DFT results

We ran r2SCAN on Hf3TiIr6 (space group Amm2) and found that its electronic density of states near the Fermi level (within about 0.2 eV) is 0.761 states/eV per atom.
When TaN (space group P-62m) (+3% uniaxial strain along [1-100]) is calculated with TM (remark: doubtful: the average over energy may be far from the value at the Fermi level itself, and can even change the other way), the electronic density of states near the Fermi level (within about 0.2 eV) is 0.101 states/eV per atom.
When Cd2SnSiAs2Sb2 (space group P1) is calculated with SCAN (remark: doubtful: the gap is so narrow that the bands may be crossed or inverted), the calculated band gap is 0.05 eV.
When TeO3 (space group R-3c) (-2.4% uniaxial strain along [0001]) is calculated with HSE06, the lattice parameter a is 5.012 Å, the cell length c is 12.70 Å, the mass density is 6.334 g/cc, the mean distance to the closest neighbouring atom is 1.900 Å, the shortest Te–X distance (X in the first shell) is 1.900 Å and the distance from Te to its farthest first-shell neighbor is 1.900 Å. In the lab, unstrained TeO3 (R-3c) shows a = 4.9, c = 13.02 Å (powder X-ray diffraction) and a density of 5.07 g/cm³.